Simulation summary

[r2SCAN meta-GGA] Sc3InAl2N6 (space group Amm2), uniaxial strain ∥ [010]: +1.2%: strain energy = 1.236 meV atom⁻¹, σ_uniaxial (tensile > 0) = 3.215 GPa
[HSE06 hybrid DFT] CsRbCa2Sb2 (space group P4mm): E_f = -0.92 eV atom⁻¹
[r2SCAN meta-GGA] SrTa2O6 (space group P4/mmm), +2% (001) biaxial strain: lowest photon energy hν with α ≥ 10 μm⁻¹ = 3.764 eV, optical reflectivity at a wavelength of 589 nm = 15.32 %, 589 nm refractive index = 2.286, optical extinction coefficient at a wavelength of 589 nm = 0.000, 193 nm refractive index = 1.733, optical extinction coefficient at a wavelength of 193 nm = 1.817
[optB88-vdW] Ni5GeAs (space group P4/mmm) (remark: doubtful: it includes the strain energy of another functional's geometry): E_f = -0.21 eV atom⁻¹
[GW (G₀W₀@PBEsol)] LaInS2 (space group R-3m): computed band gap = 2.17 eV
[DFT (PBEsol)] Mo3CrN4 (space group R-3m) (remark: doubtful): net magnetization = 0.33 μB per atom
[r2SCAN meta-GGA] B4NP2As (space group P3m1): E_f = -0.16 eV atom⁻¹
[PET-OMat-S (machine-learned potential)] RbPrS2 (space group R-3m), +0.75% (0001) biaxial strain: atomic volume = 30.6 A^3/atom [lab value: unstrained RbPrS2 (R-3m): volume = 29.44 Å³/atom (293 K, diffraction)]
[rev-vdW-DF2] C8H6N2O2Se4 (space group P-1): computed smallest direct gap = 0.707 eV
[HSE06 hybrid DFT] CuAg2Sn4 (space group C2/m) (remark: without LO-TO splitting): highest Γ-point phonon frequency = 168 1/cm
[HSE06+D3(BJ)] C7H6N4Se (space group P-1) (remark: doubtful): electron effective mass m* = 4.23 m_e
[DFT-LDA] Ga7AlTe2Se6 (space group P3m1): computed smallest direct gap = 0.632 eV